When NiRu<sub>5</sub> (space group P-6m2) is calculated with MACE-MPA-0 (machine-learned potential), the lowest optical-branch frequency at the BZ center (negative for an imaginary mode) is 81.61 1/cm. When Li3AgMn2O6 (space group C2/m) is calculated with PBE+U, the unit-cell parameter a is 5.080 angstrom, the lattice constant b is 9.018 angstrom, the unit cell dimension c is 5.446 angstrom and the interaxial angle β in the conventional cell is 109.8 degrees. Experiment gives CoAl (B2, Pm-3m) a density of 6.14 g/cm³ (from lattice parameters). When CoAl (space group P4/nmm) is calculated with PBEsol, the density is 5.853 g/cc, the mean nearest-neighbor separation is 2.400 angstrom, the unit-cell parameter a is 2.994 angstrom, the unit cell dimension c is 5.440 angstrom and the ⟨d<sub>NN</sub>⟩ (Co site, 10-fold coordination) is 2.536 angstrom. We ran r2SCAN on ordered Sn<sub>2.25</sub>Ge<sub>0.75</sub>O<sub>4</sub> (space group C222) (constrained to the Sn<sub>9</sub>Pb<sub>3</sub>O<sub>16</sub> lattice) and found that its mean nearest-neighbor separation is 2.021 angstrom and its ⟨d<sub>NN</sub>⟩ (Ge site, 6-fold coordination) is 1.987 angstrom. When SnZr<sub>5</sub>N<sub>6</sub> (space group C2/m) (constrained to the Ti<sub>5</sub>SnN<sub>6</sub> lattice) is calculated with PBEsol, the density of states within about 0.4 eV of the Fermi energy is 0.255 states/eV per atom. We ran WC on NiFeB<sub>2</sub> (space group Pmc2<sub>1</sub>) ((001) biaxial strain, ε = +2.25%) (remark: doubtful) and found that its density of states within about 0.2 eV of the Fermi energy is 0.165 states/eV per atom. When a sheet of As2SeS2 is calculated with MS2, the electron affinity χ is 3.56 eV. We ran r2SCAN on MoHfSi<sub>2</sub>C<sub>4</sub> (space group P3m1) ((0001) biaxial strain, ε = -1%) and found that its unit-cell parameter a is 3.192 angstrom, its unit cell dimension c is 11.02 angstrom, its density is 6.465 g/cc, its mean nearest-neighbor separation is 1.939 angstrom, its minimum distance from Hf to its nearest neighbors is 2.072 angstrom and its maximum first-shell bond length around hafnium is 2.233 angstrom. When ordered Zn<sub>0.25</sub>Cd<sub>0.75</sub>Te (space group P-43m) (-3.6% uniaxial deformation along [110]) is calculated with PBE (remark: without LO-TO splitting), the maximum zone-center phonon frequency (no LO-TO splitting) is 200 1/cm. We ran PBEsol on VTiO<sub>4</sub> (space group I-4m2) ((110) biaxial strain, ε = -1.2%) and found that its unit-cell parameter a is 3.744 angstrom, its unit cell dimension c is 9.250 angstrom, its density is 4.170 g/cc, its mean nearest-neighbor separation is 1.906 angstrom, its minimum distance from V to its nearest neighbors is 1.899 angstrom and its maximum first-shell bond length around vanadium is 1.918 angstrom. We ran PBEsol on aragonite (calcium carbonate) and found that its electron band mass is 1.03 m_0. When WSiC<sub>2</sub> (space group P6<sub>3</sub>mc) is calculated with PET-OMat-S (machine-learned potential), the incompressibility is 216 GPa. We ran PBEsol on ordered W<sub>0.5</sub>Mo<sub>0.5</sub>Te<sub>2</sub> (space group P-6m2) ((0001) in-plane biaxial strain of +4.5%, no out-of-plane cell relaxation) and found that its calculated energy gap is 0.35 eV. When CuMgTe<sub>2</sub> (space group P3m1) is calculated with PBEsol, the density is 5.005 g/cc, the mean nearest-neighbor separation is 2.604 angstrom, the unit-cell parameter a is 4.250 angstrom, the unit cell dimension c is 21.82 angstrom and the ⟨d<sub>NN</sub>⟩ (Cu site, 4-fold coordination) is 2.557 angstrom. When ordered Rb<sub>2</sub>K<sub>0.5</sub>Na<sub>0.5</sub>AuO (space group P4/mmm) ((001) biaxial strain, ε = -3%) is calculated with PBEsol+D3, the V/N is 26.9 A^3/atom. When GaMnCu<sub>2</sub>Te<sub>4</sub> (space group I-4) is calculated with PET-OMat-S (machine-learned potential), the V/N is 27.9 A^3/atom. We ran MACE-MPA-0 (machine-learned potential) on CuNi<sub>2</sub>Ir (space group P4/mmm) and found that its V/N is 12.1 A^3/atom. We ran PBEsol on InBBi<sub>2</sub> (space group R3m) (remark: doubtful) and found that its Fermi velocity averaged over the Fermi surface is 6.824 10⁵ m/s. We ran r2SCAN on ordered Sc<sub>0.5</sub>In<sub>0.5</sub>N (space group C2/m) ((001) in-plane biaxial strain of -2.25%, no out-of-plane cell relaxation) and found that its hole conductivity effective mass (directional harmonic mean) is 0.554 m_0. We ran PBEsol on CuCo (space group P-6m2) ((11-20) biaxial strain, ε = -0.8%) and found that its net magnetization is 0.81 μB/atom. When Ni<sub>3</sub>Pt<sub>3</sub>FePd (space group P-4m2) is calculated with RPBE, the density of states within about 0.2 eV of the Fermi energy is 0.933 states/eV per atom, the spin polarization P close to the Fermi level is -46.32 % and the largest local magnetic moment (spin contribution) is 3.136 μ_B. We ran PET-OMat-S (machine-learned potential) on ordered Si<sub>0.5</sub>Ge<sub>0.5</sub> (space group P6<sub>3</sub>/mmc) (-1.2% uniaxial deformation along [11-20]) and found that its V/N is 21.8 A^3/atom. When GeSSe (space group P2<sub>1</sub>/m) is calculated with PBE+D3(BJ), the ⟨d<sub>NN</sub>⟩ (Ge site, 6-fold coordination) is 2.494 angstrom. We ran GLLB-SC on ordered Ga<sub>0.5</sub>Al<sub>0.5</sub>P (space group P3m1) and found that its electron band mass is 0.30 m_0. We ran RPBE on Al<sub>4</sub>PN<sub>3</sub> (space group P-43m) and found that its V/N is 13.0 A^3/atom. When V<sub>2</sub>OTeI<sub>2</sub> (space group P4mm) (under 4 GPa pressure) is calculated with MS2, the density of states within about 0.2 eV of the Fermi energy is 0.628 states/eV per atom. When ordered Ta<sub>0.5</sub>Nb<sub>0.5</sub>Sb (space group Pc) is calculated with SevenNet-0+D3(BJ) (machine-learned potential), the lowest optical-branch frequency at the BZ center (negative for an imaginary mode) is 27.34 1/cm. We ran AM05 on a sheet of MoSeTe (isotropic in-plane strain of -1.5%) (remark: doubtful) and found that its electron affinity χ is 4.69 eV. In experiments on unstrained In2O3 (R-3c), the volume is 12.61 Å³/atom (diffraction). When corundum-type In2O3 (space group R-3c) (+1% biaxial strain in the (0001) plane) is calculated with PBEsol, the V/N is 12.8 A^3/atom. When MoReSe4 (space group P-6m2) is calculated with r2SCAN (remark: doubtful: it includes the strain energy of another functional's geometry), the heat of formation is -0.41 eV per atom. We ran PBE on La2Mn3Ir3Ge4 (space group P2/m) (+0.75% biaxial strain in the (001) plane) and found that its density of states within about 0.4 eV of the Fermi energy is 0.598 states/eV per atom, its spin polarization P close to the Fermi level is -33.38 % and its largest local magnetic moment (spin contribution) is 3.064 μ_B. We ran PBE0 on CuPt-ordered InP<sub>0.5</sub>As<sub>0.5</sub> (under uniaxial strain of +1% in the [0001] direction, other dimensions fixed) and found that its calculated energy gap is 1.16 eV.